First-principles data

Cu2InNd in Fm-3m, No. 225 by PET-OMat-S (machine-learned potential) → V/N 19 Å3/atom; vs expt.: volume = 19.10 Å³/atom (diffraction)
Fe8V in I4/mmm, No. 139 by MACE-MPA-0 (machine-learned potential) → shear modulus (VRH average) 91.06 GPa, VRH Young's modulus 236.7 GPa, elastic constant C11 290.9 GPa, elastic constant C12 152.3 GPa, elastic constant C13 155.9 GPa, elastic constant C33 265.6 GPa
Ba3CrNbO9Ta in P3m1, No. 156 by PBEsol+DMFT → calculated energy band gap 0.0 eV
Sc6Sb3AsSe2 in C2/m by TASK → N(E) within ~0.4 eV of EF 0.377 states/eV per atom
SnTa3 in Pm-3n, No. 223, Ru atom occupying a Sn lattice site, 1-in-8 replacement by HISS → N(E) within ~0.4 eV of EF 0.685 states/eV per atom
C5NbZr5 in C2/m, No. 12 by r2SCAN meta-GGA → V/N 14 Å3/atom
Y6ScGaN8 in R-3m, neutral Y vacancy (site 3 of 3), 48-atom cell by mBEEF (remark: doubtful: the moment doesn't fit the electron count, so bands are partly filled on this k-mesh) → total magnetic moment per cell 2.204 Bohr magnetons, highest spin magnetic moment among all atomic sites 0.322 Bohr magnetons
Na4Se4Sn(001) surface in P-42_1c, No. 114, film thickness 14.5 Å by HSE12 → calculated smallest valence-to-conduction band gap at the same k-point 2.856 eV
h-N3W2, 2D slab, 2 layers thick by HSE06+D3(BJ) → N(E) within ~0.2 eV of EF 0.282 states/eV per atom
CaIn2Ni(001) surface in Cmcm, No. 63, film thickness 7.5 Å by r2SCAN+rVV10 (remark: doubtful) → N(E) within ~0.2 eV of EF 0.629 states/eV per atom
BaCa4Te5 in C2/m, No. 12 by HSE06 hybrid DFT → calculated energy band gap 2.3 eV
Ca2ZnGa4Al3 in P-4m2 by HSE06 hybrid DFT → N(E) within ~0.4 eV of EF 0.177 states/eV per atom
AgBiO8W2 in C2/m, No. 12, neutral vacant O site (site 2 of 5), 24-atom host supercell by r2SCAN meta-GGA → calculated largest spacing between adjacent energy levels near the Fermi level 1.472 eV, calculated ε(lowest unoccupied) − ε(highest occupied) 1.472 eV
AlAs4In4P(100) surface in I-4m2, No. 119, film thickness 4.2 Å by HISS → VBM depth below vacuum 5.9 eV
ZrMoS2Te2 in P3m1, Nb substituting for Mo, 1 in 4 by r2SCAN+rVV10 → N(E) within ~0.4 eV of EF 0.341 states/eV per atom
I6KPb2Rb in R3, No. 146, Se atom occupying an I lattice site (site 1 of 2), 1-in-18 replacement by DFT (PBEsol) → energy of substitution 2.0 eV